Computed values

formula & symmetry & measured & method & volume [Å³ per atom] \\
\hline
CrNbO4 & I-4m2 & - & MACE-MPA-0 (machine-learned potential) & 12.6 \\
fcc nickel & - & volume = 10.94 Å³/atom (293 K, diffraction) & r²SCAN & 10.5 \\
Rb2AgBiBr6 & P4/mmm & - & PET-OMAD-S (machine-learned potential) & 35.9 \\
Sr$_{2}$CeSnO$_{6}$ & P4/mmm & - & r²SCAN & 15.2 \\
TiMo$_{3}$N$_{2}$ & Imm2 & - & MACE-MPA-0 (machine-learned potential) & 12.1 \\
Ge6Si3C & Cm & - & GFN1-xTB (tight binding) & 21.1 \\
alpha-quartz germanium oxide & - & volume = 13.54 Å³/atom (298 K, diffraction) & PET-MAD-S 1.6 (machine-learned potential) & 13.7 \\
wolframite-type indium orthoniobate & - & volume = 11.96 Å³/atom (diffraction) & GGA-PBEsol & 12.1 \\
tungsten monophosphide (WP) & P6$_{3}$mc & WP (Pnma): volume = 14.39 Å³/atom (diffraction) & GGA-PBEsol & 15.9 \\
CrFe$_{3}$ & Fm-3m & - & PET-OMat-S (machine-learned potential) & 11.3 \\
Sn$_{3}$Ge$_{2}$C$_{3}$ & Cmm2 & - & PET-MAD-S 1.6 (machine-learned potential) & 18.5 \\
MoSSe & P6$_{3}$mc & - & LDA & 18.2 \\
NaCd & Pmmn & - & PET-OMAD-S (machine-learned potential) & 23.9 \\
Sc$_{8}$AlInN$_{10}$ & P-1 & - & GGA-PBE & 11.4 \\
TaSi$_{3}$C$_{4}$ & P3m1 & - & SevenNet-l3i5 (machine-learned potential) & 11.3 \\
cadmium metal (Cd) & I4/mmm & Cd (P63/mmc): volume = 21.59 Å³/atom (diffraction) & r²SCAN & 22.2 \\